Computed values

formula; space group; case; theory; remark; highest optical phonon frequency at Γ [cm⁻¹]; measured
Ga2In3P4Sb; #8; -; HSE06; without LO-TO splitting; 360; -
Ba4Hg2BiAsSb2; Pm; -; PBEsol; without LO-TO splitting; 156; -
CaO; P63/mmc; -; PBEsol; without LO-TO splitting; 522; CaO (Fm-3m): highest zone-centre phonon 311 cm⁻¹
ordered CdS0.8Te0.2; #119; -; r2SCAN; without LO-TO splitting; 276; -
CdPb4S5; #166; -; PBEsol; without LO-TO splitting; 240; -
CdHgMg2Te6Zn2; #3; -; HSE06; without LO-TO splitting; 266; -
Sc3YAl2N6; P-3m1; -; PBEsol; without LO-TO splitting; 700; -
In2MgSrZn2; #164; -; PET-OMAD-S (machine-learned potential); without LO-TO splitting; 178; -
B2CdO4; #66; uniaxial strain ε = +0.8% along [100]; r2SCAN; without LO-TO splitting; 1219; -
GeO4Sr2; #40; -; r²SCAN+D3(BJ)-ATM; without LO-TO splitting; 751; -
CdHf5; #123; uniaxial strain ε = -1% along [100]; r2SCAN; without LO-TO splitting; 143; -
MgSn8; #139; in the unit cell of MgIn8; PBEsol; without LO-TO splitting; 179; -
GaInN4Sc2; #6; -; r2SCAN; without LO-TO splitting; 652; -
AlAsB5P5; #6; -; GFN1-xTB (tight binding); without LO-TO splitting; 736; -
OSn; #31; +1% equibiaxial strain in (001); rVV10; without LO-TO splitting; 462; -
As2In5N2P; #160; -; PET-OMat-S (machine-learned potential); without LO-TO splitting; 490; -
ordered ZrS1.5Te0.5; #156; +1% equibiaxial strain in (0001); r²SCAN+rVV10; without LO-TO splitting; 322; -
WMo2; P-1; +3% biaxial strain in the (010) plane, other dimensions held; PET-MAD-S 1.6 (machine-learned potential); without LO-TO splitting; 202; -
K2PRb; #225; -; LDA; without LO-TO splitting; 147; -
ordered Rb0.5K0.5Cl; #225; -; PET-MAD-S 1.6 (machine-learned potential); without LO-TO splitting; 140; -
MoS2Te2Ti; #156; -; HSE06+D3(BJ); without LO-TO splitting; 435; -
GaIr7; #225; -; PBEsol; without LO-TO splitting; 219; -
MgCdSeS; Pmm2; -; PBEsol; without LO-TO splitting; 270; -
CHfSnZr; #164; -; HSE06; without LO-TO splitting; 593; -
BiBr6MgRb; #149; -; PBEsol; without LO-TO splitting; 241; -
ordered InSe0.25S0.75; #8; +0.5% equibiaxial strain in (100); rVV10; without LO-TO splitting; 281; -
AlKO2; #5; -; PBEsol; without LO-TO splitting; 821; -
Mg2Be3S2Se3; R3m; -; PET-OMAD-S (machine-learned potential); without LO-TO splitting; 596; -
AuF6Zr; #2; -; HSE06+D3(BJ); without LO-TO splitting; 620; -
MgPt5; #65; uniaxial strain ε = -0.75% along [100]; r2SCAN; without LO-TO splitting; 292; -
GaInS2Se; #36; uniaxial strain ε = -1.5% along [010]; r²SCAN+D3(BJ); without LO-TO splitting; 387; -
ordered Rb0.5Li0.5Br; #71; at 6 gigapascals; PBEsol; without LO-TO splitting; 470; -